Calculated properties

Q: What does PBEsol give for ZnGa<sub>2</sub>Te<sub>4</sub> (zinc gallium telluride) (P-42m, no. 111)?
A: The volume is 29.4 Å³/atom.

Q: What does MACE-MPA-0 (machine-learned potential) give for the Ba-Zn-Ni-Ga compound BaZnNiGa (R3m, no. 160)?
A: The energy of formation is -0.29 eV/atom.

Task: estimate the PBEsol result for RbNaAuBi (Ama2).
Answer: bulk modulus 18 GPa

Task: estimate the PET-OMat-S (machine-learned potential) result for Sn<sub>3</sub>C (tin carbide) (Imm2, no. 44).
Answer: energy of formation 0.47 eV/atom

Q: What does optB88-vdW give for the Nb-Ti-Fe compound NbTiFe (Imma, no. 74)?
A: The density of states within about 0.2 eV of the Fermi level is 1.070 states/eV per atom, the spin polarisation near the Fermi level is 15.71 % and the largest spin moment on one atom is 1.087 μB.

Task: estimate the HSE06 result for the Ta-Cu compound TaCu<sub>2</sub> (Immm, no. 71).
Answer: density of states within about 0.2 eV of the Fermi level 0.218 states/eV per atom and mean Fermi velocity 7.340 10⁵ m/s

Task: estimate the HSE06 result for S3 Se1 Zn4 (Pmm2, no. 25).
Answer: energy of formation -0.94 eV/atom

In the lab, LaNbO4 (monoclinic fergusonite, C2/c) shows a band gap of 4.35 eV (powder, UV-vis diffuse reflectance).
Task: estimate the vdW-DF3-opt1 result for LaNbO<sub>4</sub> (lanthanum orthoniobate) (F-43m, no. 216).
Answer: computed smallest direct gap 4.438 eV

Task: estimate the r²SCAN result for Ca2 S1 Se2 Sr1 (Immm, no. 71) (-2.4% biaxial strain in the (001) plane).
Answer: lowest optical phonon at the zone centre (negative if imaginary) 113.7 cm⁻¹, mean electronic relative permittivity 4.886 and long-wavelength refractive index (mean over directions) 2.210

Q: What does MS-B86bl give for zinc-blende GaN (F-43m) (+1.5% uniaxial strain along [111])?
A: The energy relative to the unstrained cell is 1.541 meV/atom and the uniaxial stress, positive in tension is 4.204 GPa.

Q: What does PBEsol give for Ag2 Ge1 Mg1 S4 (I-4, no. 82)?
A: The elastic constant C13 is 57.45 GPa, the elastic constant C33 is 79.05 GPa, the elastic constant C44 is 21.57 GPa, the Poisson's ratio (Hill average) is 0.378, the longitudinal speed of sound in a polycrystal is 4.563 km/s and the transverse speed of sound in a polycrystal is 2.018 km/s.

Experiment gives MgO (rocksalt, Fm-3m) at ambient pressure a highest zone-centre phonon of 401 cm⁻¹ (powder, IR absorption).
Task: estimate the r²SCAN result for h-magnesium monoxide (P6<sub>3</sub>/mmc, no. 194) (at 8 GPa) (remark: without LO-TO splitting).
Answer: top optical phonon 600 cm-1